Simulation summary

Within mBEEF, lanthanum titanium oxide (La4Ti3O12) (R-3) (+2.4% (11-20) biaxial strain, out-of-plane dimension fixed) is found to have a theoretical E_gap of 3.4 eV. Experimentally, unstrained La4Ti3O12 (R-3) has a band gap of 3.9 eV (powder, diffuse reflectance).

Within DSH, indium gallium aluminum nitride (InGaAl2N4) (P-42m) (+2% (001) biaxial strain) is found to have a theoretical E_gap of 3.4 eV.

Within r2SCAN, nickel oxide (Ni3O8) (R-3) (remark: not the ground state) is found to have a theoretical E_gap of 0.0 eV.

the Ti-Zr compound TiZr3 (Pmm2) was studied in HSE06, where its theoretical E_gap equals 0.0 eV. In the lab, Ti0.25Zr0.75 (alloy, α (hcp), P63/mmc) shows a band gap of 0 eV (a metal, no gap).